First-principles data

[DFT (r2SCAN)] Pt3SiGe (space group Cmcm): V/N = 15.6 Å³ per atom
[OFR2] hexagonal K2Cu2SeTe (space group #187): V/N = 25.5 Å³ per atom
[DFT (LDA)] orthorhombic Ti2NbAl5 (space group #47): V/N = 15.4 Å³ per atom
[BEEF-vdW] tetragonal LaAgGa2Al (space group #119): V/N = 21.1 Å³ per atom
[r2SCANh] Hg2Zn3Se4Te (space group R3m), at 4 GPa: V/N = 24.8 Å³ per atom
[r2SCAN+D3(BJ)-ATM] V5Mg (space group Cmmm): V/N = 14.1 Å³ per atom
[DFT (r2SCAN)] Sr2LaRuO6 (space group P-1) (remark: not the ground state): V/N = 14.7 Å³ per atom
[DFT (r2SCAN)] tetragonal RbMg4SbBi2 (space group #123): V/N = 32.2 Å³ per atom
[vdW-DF-cx] dhcp palladium: V/N = 14.6 Å³ per atom [experimental value: Pd (Fm-3m): volume 14.75 Å³/atom (diffraction)]
[HISS] monoclinic Rb2Ge2SbBi (space group #8): V/N = 34.8 Å³ per atom
[r2SCAN-L] SrHfO3 (space group Cmcm), +1.5% biaxial strain in the (001) plane: V/N = 13.7 Å³ per atom
[SevenNet-l3i5 (machine-learned potential)] Sc5P4As (space group Immm): V/N = 19.2 Å³ per atom
[DFT (PBEsol)] orthorhombic In2GaAlSb4 (space group #25): V/N = 31.7 Å³ per atom
[DFT (r2SCAN)] tetragonal VNb3 (space group #123): V/N = 16.9 Å³ per atom
[rVV10] 2H-WTe2 (space group P63/mmc): V/N = 26.6 Å³ per atom
[DFT (r2SCAN)] TaW2MoP4 (space group P-6m2): V/N = 14.8 Å³ per atom
[DFT (r2SCAN)] anti-ThCr2Si2-type La2BiO2: V/N = 23.6 Å³ per atom
[r2SCAN+SOC] tetragonal MgTiZn (space group #129): V/N = 17.5 Å³ per atom
[rev-vdW-DF2] trigonal K4Se3S (space group #156): V/N = 32.7 Å³ per atom
[rVV10] monoclinic Ga3TeSe2 (space group #8), -1% biaxial strain in the (001) plane: V/N = 27.3 Å³ per atom
[rVV10] rhombohedral SrNiCuSi (space group #160): V/N = 19.4 Å³ per atom
[PET-OMAD-S (machine-learned potential)] monoclinic scandium niobate (ScNbO4) (space group #12): V/N = 13.6 Å³ per atom
[GFN1-xTB (tight binding)] In4As3Sb (space group R3m): V/N = 29.7 Å³ per atom
[DFT (r2SCAN)] monoclinic Ta2WVC2 (space group #6): V/N = 12.7 Å³ per atom